| formula | symmetry | system | theory | result | measured |
|---|---|---|---|---|---|
| rock-salt YN | Fm-3m | - | PBE | volume per atom 14.8 Å³/atom | volume = 14.65 Å³/atom (diffraction) |
| C_B(0,0) C_B(0,1) C_B(1,0) C_B(1,1) C_N(0,-1) C_N(0,0) C_N(1,-1) C_N(1,0) defect complex in hBN at strain ε = (−0.5%, +2%) | - | - | HSE06 | zero-phonon line 2.017 eV; inverse radiative decay rate 4.52 ns; change in permanent dipole moment Δμ 4.55 D; triplet energy E$_T$ 1.52 eV | - |
| K$_2$BeH$_4$ | P2$_1$/m, no. 11 | interstitial hydrogen (H$_\text{i}$) | the study of a defect (r²SCAN+rVV10, against HSE06's band edges) | mid-gap defect formation energy in the most favourable chemical-potential limit 1.43 eV | - |
| TlInCl$_6$ | C2/m, no. 12 | - | r²SCAN+rVV10 | ΔH$_f$ -1.17 eV per atom | - |
| Ca$_2$MgTeO$_6$ | P2$_1$/c, no. 14 | - | r2SCAN | calculated energy band gap 4.11 eV | - |
| Al(OH)2Cl·2H2O | C2/c | - | r²SCAN+rVV10 | calculated density 1.81 g/cm3; E$_{compound}$ − E$_{competing}$ phases 8 meV atom⁻¹; atomisation energy per atom 4.08 eV per atom | - |
| CuAlI$_4$ | I-4, no. 82 | - | HSE06 | calculated E$_g$^dir 3.84 eV | - |
| CoNiGa$_3$ | P3m1, no. 156 | - | r2SCAN | calculated density 8.06 g/cm3; E$_{compound}$ − E$_{competing}$ phases 15 meV atom⁻¹; atomisation energy per atom 3.88 eV per atom; density of states at the Fermi energy 0.49 per eV per atom | - |
| Ba$_2$Sc$_2$Cu$_{13}$ | P-3m1, no. 164 | - | r2SCAN | net spin moment 0.00 μB/atom | - |
| singly positively charged ClV defect in cubic SiC with Sn on both a side site and a back site at a strain of (+2%, +2%, −2%) | - | - | PBE (216 sites) | fine-structure parameter D 767.8 MHz; A$_{iso}$(¹³C, C1) 81.4 MHz; anisotropic hyperfine constant b of ¹³C at C1 19.2 MHz | - |
| Si: silicon with 1 C, 2 N and 1 H added, and 1 Si removed, in charge state +1, structure 55acca | - | - | PBEsol | E − E$_{start}$ -0.63 eV | - |
| Y$_3$Si$_5$ contact to 3 × 10²⁰ cm⁻³ doped Si with Lu as the first layer | - | - | PBEsol interface lineup with HSE06 bulk band edges including spin-orbit coupling | Φ$_{Bn}$ 0.334 eV | - |
| Rh$_6$AgGe$_4$ | P-6m2, no. 187 | - | r2SCAN | ΔH$_f$ -0.43 eV per atom | - |
| CuGeCl3 | R3 | - | r²SCAN+rVV10 | ΔH$_f$ -0.80 eV per atom | - |
| Na2MoO4 | Fddd | start: r²SCAN | G₀W₀@r²SCAN | minimum direct band gap E$_g$ (G0W0 on r2SCAN) 7.30 eV; energy difference between the lowest direct and fundamental quasiparticle gaps (G₀W₀, r²SCAN starting point) 0.03 eV | Na2MoO4 (Fd-3m): optical gap = 4.57 eV (absorption edge from [F(R)hv]^2 plot, UV-Vis diffuse reflectance) |
| Ba$_2$Bi$_2$O$_5$ | P2$_1$/c, no. 14 | hydrogen interstitial defect (H$_\text{i}$) | r²SCAN+rVV10, against HSE06's band edges | H$_i$ donor level below the CBM 0.26 eV; trap depth of the deepest defect level, relative to the nearest band edge 0.26 eV | - |